crystal	symmetry	system	measured	method	result
SrAsH	R3m, no. 160	-	-	r2SCAN	c33 58.04 GPa; c44 29.80 GPa; isotropic Poisson ratio (VRH) 0.240; isotropic aggregate VP 4.088 km s⁻¹; polycrystalline transverse sound velocity 2.392 km s⁻¹; elastic Debye temperature θD 280.1 K
LaRuGe	P4/nmm	-	-	r2SCAN	c33 81.73 GPa; c44 19.51 GPa; isotropic Poisson ratio (VRH) 0.282; isotropic aggregate VP 3.961 km s⁻¹; polycrystalline transverse sound velocity 2.182 km s⁻¹; elastic Debye temperature θD 257.5 K
Ga2TiCd	P4/mmm, no. 123	-	-	HSE06	c33 190.4 GPa; c44 41.28 GPa; isotropic Poisson ratio (VRH) 0.276; isotropic aggregate VP 4.827 km s⁻¹; polycrystalline transverse sound velocity 2.683 km s⁻¹; elastic Debye temperature θD 347.6 K
GaPdZr	P6_3/mmc, no. 194	-	-	r2SCAN	c33 152.9 GPa; c44 37.25 GPa; isotropic Poisson ratio (VRH) 0.337; isotropic aggregate VP 4.879 km s⁻¹; polycrystalline transverse sound velocity 2.420 km s⁻¹; elastic Debye temperature θD 314.5 K
ZrHfB4	P6/mmm, no. 191	2/2 SL	-	PBEsol	c33 461.0 GPa; c44 270.7 GPa; isotropic Poisson ratio (VRH) 0.133; isotropic aggregate VP 8.204 km s⁻¹; polycrystalline transverse sound velocity 5.340 km s⁻¹; elastic Debye temperature θD 811.7 K
PdTeSe	P-3m1, no. 164	2/2 SL	-	rVV10	c33 61.67 GPa; c44 12.56 GPa; isotropic Poisson ratio (VRH) 0.353
Ru2ZrGe2	I4/mmm, no. 139	-	-	PBEsol	c33 279.3 GPa; c44 48.32 GPa; highest Γ-point phonon frequency of the simulation cell 314.6 cm⁻¹; isotropic Poisson ratio (VRH) 0.358; isotropic aggregate VP 5.399 km s⁻¹; polycrystalline transverse sound velocity 2.535 km s⁻¹
CaGeN	P4/nmm, no. 129	-	-	PBEsol	c33 282.7 GPa; c44 52.99 GPa; isotropic Poisson ratio (VRH) 0.242; isotropic aggregate VP 6.023 km s⁻¹; polycrystalline transverse sound velocity 3.512 km s⁻¹; elastic Debye temperature θD 464.6 K
ZnCsP	P6_3/mmc, no. 194	-	-	PBEsol	c33 64.25 GPa; c44 16.66 GPa; highest Γ-point phonon frequency of the simulation cell 314.6 cm⁻¹; isotropic Poisson ratio (VRH) 0.223; isotropic aggregate VP 3.979 km s⁻¹; polycrystalline transverse sound velocity 2.375 km s⁻¹
copper monoxide	P4_2/mmc, no. 131	-	CuO (C2/c): Poisson's ratio 0.31 (polycrystal, measured elastic data extrapolated to full density), Debye temperature 390 K (calorimetric, low-temperature heat capacity)	PBEsol	c33 371.8 GPa; c44 10.49 GPa; isotropic Poisson ratio (VRH) 0.430; isotropic aggregate VP 5.634 km s⁻¹; polycrystalline transverse sound velocity 1.976 km s⁻¹; elastic Debye temperature θD 303.8 K
BaCsSb	P6_3/mmc, no. 194	-	-	vdW-DF-C09	c33 46.44 GPa; c44 19.01 GPa; highest Γ-point phonon frequency of the simulation cell 104.3 cm⁻¹; isotropic Poisson ratio (VRH) 0.224; isotropic aggregate VP 3.034 km s⁻¹; polycrystalline transverse sound velocity 1.810 km s⁻¹
Ti4PtRh2	R-3m, no. 166	-	-	PBEsol	c33 211.2 GPa; c44 38.02 GPa; highest Γ-point phonon frequency of the simulation cell 268.4 cm⁻¹; isotropic Poisson ratio (VRH) 0.383; isotropic aggregate VP 5.013 km s⁻¹; polycrystalline transverse sound velocity 2.183 km s⁻¹
TaRh	P4/mmm	-	-	PBEsol	c33 429.1 GPa; c44 123.0 GPa; isotropic Poisson ratio (VRH) 0.339; isotropic aggregate VP 5.038 km s⁻¹; polycrystalline transverse sound velocity 2.485 km s⁻¹; elastic Debye temperature θD 334.0 K
molybdenum monoarsenide	I4_1md, no. 109	-	-	HSE06	c33 289.9 GPa; c44 95.07 GPa; isotropic Poisson ratio (VRH) 0.289; isotropic aggregate VP 6.278 km s⁻¹; polycrystalline transverse sound velocity 3.422 km s⁻¹; elastic Debye temperature θD 452.6 K
1T-hafnium(IV) telluride	P-3m1, no. 164	-	-	LDA	c33 65.86 GPa; c44 25.24 GPa; isotropic Poisson ratio (VRH) 0.210
hcp metallic silver	-	-	Ag (Fm-3m): longitudinal speed of sound 3640 m/s, transverse speed of sound 1.61 km/s (isotropic), Debye temperature 225 K (bulk); Ag (phase not stated): Poisson's ratio 0.37 (drawn, annealed)	PBEsol	c33 194.1 GPa; c44 30.22 GPa; isotropic Poisson ratio (VRH) 0.363; isotropic aggregate VP 3.922 km s⁻¹; polycrystalline transverse sound velocity 1.817 km s⁻¹; elastic Debye temperature θD 238.3 K
3R-niobium(IV) sulfide	-	-	-	r2SCAN+D3(BJ)	c33 51.07 GPa; c44 10.64 GPa; isotropic Poisson ratio (VRH) 0.270
zirconium(IV) selenide	R3m, no. 160	-	-	optB88-vdW	c33 35.55 GPa; c44 5.93 GPa; isotropic Poisson ratio (VRH) 0.296
3R-niobium(IV) selenide	-	-	-	HSE06+D3(BJ)	c33 85.02 GPa; c44 22.45 GPa; isotropic Poisson ratio (VRH) 0.231
RbZnP	P63/mmc	-	-	optB88-vdW	c33 51.41 GPa; c44 15.49 GPa; isotropic Poisson ratio (VRH) 0.212; isotropic aggregate VP 4.181 km s⁻¹; polycrystalline transverse sound velocity 2.527 km s⁻¹; elastic Debye temperature θD 278.3 K
PdNiCaGeSi	P4/nmm, no. 129	1/1 SL	-	PBEsol	c33 168.9 GPa; c44 62.92 GPa; isotropic Poisson ratio (VRH) 0.326; isotropic aggregate VP 5.273 km s⁻¹; polycrystalline transverse sound velocity 2.681 km s⁻¹; elastic Debye temperature θD 352.9 K
Ca2Sn2AsP	P4mm	-	-	HSE06	c33 98.85 GPa; c44 24.43 GPa; isotropic Poisson ratio (VRH) 0.258; isotropic aggregate VP 4.389 km s⁻¹; polycrystalline transverse sound velocity 2.508 km s⁻¹; elastic Debye temperature θD 278.4 K
CdFrAs	P-6m2, no. 187	-	-	PBEsol	c33 37.95 GPa; c44 10.49 GPa; highest Γ-point phonon frequency of the simulation cell 185.6 cm⁻¹; isotropic Poisson ratio (VRH) 0.262; isotropic aggregate VP 2.736 km s⁻¹; polycrystalline transverse sound velocity 1.555 km s⁻¹
NbSeS	R3m, no. 160	1/1 SL	-	rev-vdW-DF2	c33 55.05 GPa; c44 11.22 GPa; isotropic Poisson ratio (VRH) 0.265